Simulation summary

Fe4MnCoPt4Ni2 (P4mm), 1 + 1 superlattice | HSE06 | theoretical VBM–CBM gap 0.00 eV
ordered RuPSe0.5S0.5 (Pc), 2 + 2 superlattice | mTASK | theoretical VBM–CBM gap 0.68 eV
Hf-Pd compound HfPd3 (Pm-3m) | r2SCAN+SOC | theoretical VBM–CBM gap 0.00 eV
Sr2CdSi (Amm2) | PBEsol | theoretical VBM–CBM gap 0.00 eV
LiCaCl3 (lithium calcium chloride) (R3c) | HSE06 | theoretical VBM–CBM gap 7.17 eV
LaYAl2O6 (lanthanum yttrium aluminum oxide) (P4/mmm), 1 + 1 superlattice | evGW0@r2SCAN | theoretical VBM–CBM gap 5.00 eV
ordered Na0.5Li0.5TaO3 (R3), 2 + 2 superlattice | CAM-B3LYP | theoretical VBM–CBM gap 8.07 eV
SnSb (tin antimonide) (Pmna), 2 + 2 superlattice | OFR2 | theoretical VBM–CBM gap 0.00 eV [observed: SnSb (phase not stated): band gap = 0 eV (a metal, no gap)]
MgCdY6Al4 (P4/mmm), 2 + 2 superlattice | HISS | theoretical VBM–CBM gap 0.00 eV
TiTaV2Ge2 (titanium tantalum vanadium germanide) (P4mm) | HSE06 | theoretical VBM–CBM gap 0.00 eV
MgZrO3 (magnesium zirconium oxide) (R3c) | SCAN | theoretical VBM–CBM gap 5.27 eV
ordered NbMo2.5W2.5 (P2/m), 1 + 1 superlattice | PBEsol | theoretical VBM–CBM gap 0.00 eV
VWNi8 (Pmmm), 1 + 1 superlattice | PBEsol | theoretical VBM–CBM gap 0.00 eV
Y3AsTe2 (P-3m1) | PBEsol | theoretical VBM–CBM gap 0.00 eV
ordered NaSr0.5Ca0.5Sb (P-4m2), 2 + 2 superlattice | r2SCAN | theoretical VBM–CBM gap 1.91 eV
SrNa2SeS (P-3m1), 2 + 2 superlattice | HSE06 | theoretical VBM–CBM gap 3.40 eV
4H-SnSe2 (P63mc) | HSE06+D3 | theoretical VBM–CBM gap 1.26 eV [observed: SnSe2 (phase not stated): band gap = 1.0 eV (single crystal, indirect)]
LaZrCo2Ge2 (lanthanum zirconium cobalt germanide) (P-3m1) | PBEsol | theoretical VBM–CBM gap 0.00 eV
KNbO3 (potassium niobium oxide) (Amm2) | M08-HX | theoretical VBM–CBM gap 6.71 eV
Cd2MgCaSrBaSb2As2 (Cm), 1 + 1 superlattice | HSE06 | theoretical VBM–CBM gap 0.84 eV
Ta-Ru-Co-Al compound TaRuCoAl (F-43m) | optB88-vdW | theoretical VBM–CBM gap 0.00 eV
L12 TaCo3 (Pm-3m) | PBEsol | theoretical VBM–CBM gap 0.00 eV
In2AsP (P4/mmm), 1 + 1 superlattice | HSE12 | theoretical VBM–CBM gap 0.00 eV
rock-salt InP (Fm-3m) | HSE12 | theoretical VBM–CBM gap 0.00 eV [observed: InP (zincblende, F-43m): band gap = 1.42 eV]
HfZrInN (P2/m), 1 + 1 superlattice | MS0 | theoretical VBM–CBM gap 0.00 eV
ScGaNb2O8 (scandium gallium niobium oxide) (P-1), 2 + 2 superlattice | HSE06 | theoretical VBM–CBM gap 4.96 eV
Sc-Co-Al compound ScCo2Al2 (I4/mmm) | r2SCAN | theoretical VBM–CBM gap 0.00 eV
Hg2ZnTeSe2 (Cmc21) | evGW0@r2SCAN | theoretical VBM–CBM gap 0.47 eV
La-Rh-In compound LaRhIn2 (Cmcm) | r2SCAN | theoretical VBM–CBM gap 0.00 eV
ordered TaMo0.5W0.5N (P4mm), 1 + 1 superlattice | PBEsol | theoretical VBM–CBM gap 0.00 eV
Ir-Sn-Pb compound Ir2SnPb (P-6m2) | LDA (VWN) | theoretical VBM–CBM gap 0.00 eV
AgScS2 (silver scandium sulfide) (I-42d) | PBE0 | theoretical VBM–CBM gap 3.56 eV